[PET-MAD-S 1.6 (machine-learned potential)] cubic Pt₃Al: cell volume per atom = 15 Å^3/atom
[PBEsol] SrAu3Ge (space group P4/nmm): cell volume per atom = 22 Å^3/atom; vs experiment: volume = 21.52 Å³/atom (110 K, diffraction)
[PBEsol+D3(BJ)] tetragonal AuBSe₂ (space group I4̄2d): cell volume per atom = 18 Å^3/atom
[r²SCAN] monoclinic V₂Ta₃Si₄ (vanadium tantalum silicide) (space group P2₁/c): cell volume per atom = 14 Å^3/atom
[PET-OMAD-S+D3(BJ) (machine-learned potential)] tetragonal Na₂HgGeS₄ (space group I4̄2m): cell volume per atom = 24 Å^3/atom
[r²SCAN] N-Nb2O5 (space group C2/m): cell volume per atom = 14 Å^3/atom; vs experiment: Nb2O5 (C2/c): volume = 11.91 Å³/atom (diffraction)
[PET-OMAD-S (machine-learned potential)] rhombohedral CsRhS₂ (cesium rhodium sulfide) (space group R3m): cell volume per atom = 22 Å^3/atom
[HSE06] monoclinic MgHg₃Se₄ (magnesium mercury selenide) (space group C2/m): cell volume per atom = 25 Å^3/atom
[MACE-MPA-0 (machine-learned potential)] NbMoW4CN5 (space group Pm): cell volume per atom = 10 Å^3/atom
[MACE-MPA-0 (machine-learned potential)] tetragonal MgBeZn₂S₄ (magnesium beryllium zinc sulfide) (space group I4̄2m): cell volume per atom = 19 Å^3/atom
[PBEsol] orthorhombic NiTiSb₂O₈ (space group Cmmm): cell volume per atom = 11 Å^3/atom
[r²SCAN] monoclinic Ca₂CuGe₂ (calcium copper germanide) (space group C2/m), -1% uniaxial strain along [100]: cell volume per atom = 21 Å^3/atom
[HSE06] triclinic Ge₄RuP₄ (space group P1), -0.75% uniaxial strain along [100]: cell volume per atom = 18 Å^3/atom
[r²SCAN+rVV10] Cr3Si-type Nb₃Si: cell volume per atom = 16 Å^3/atom; vs experiment: Nb3Si (Pm-3m): volume = 18.79 Å³/atom (diffraction)
[r²SCAN-L] CsTlTaCl6 (space group P3m1), +3% biaxial strain in the (0001) plane: cell volume per atom = 30 Å^3/atom
[rVV10] triclinic C₄H₅BrClN₃ (space group P1̄): cell volume per atom = 12 Å^3/atom; vs experiment: volume = 11.97 Å³/atom (158 K, diffraction)
[SevenNet-0 (machine-learned potential)] tetragonal BaAuLiGe₂ (barium gold lithium germanide) (space group I4̄m2): cell volume per atom = 23 Å^3/atom
[HSE06] W2MoCo3 (space group Pmm2), at 1.5 GPa: cell volume per atom = 13 Å^3/atom
[r²SCAN] triclinic Hg₂SnGeSb₃P (space group P1): cell volume per atom = 31 Å^3/atom
[r²SCAN+D3(BJ)] monoclinic SnZnO₂ (tin zinc oxide) (space group P2₁/m), at 10 GPa: cell volume per atom = 13 Å^3/atom
[HSE06] K2ZrTaS6 (space group Fm-3m): cell volume per atom = 24 Å^3/atom
[PET-OMat-S+D3(BJ) (machine-learned potential)] rhombohedral As: cell volume per atom = 21 Å^3/atom; vs experiment: volume = 21.53 Å³/atom (diffraction)
[r²SCAN] monoclinic Sr₂Ni₂SnSi₃ (strontium nickel tin silicide) (space group Cm), -1.5% uniaxial strain along [100]: cell volume per atom = 20 Å^3/atom
[SOGGA] Ba3N2 (space group P-3m1): cell volume per atom = 28 Å^3/atom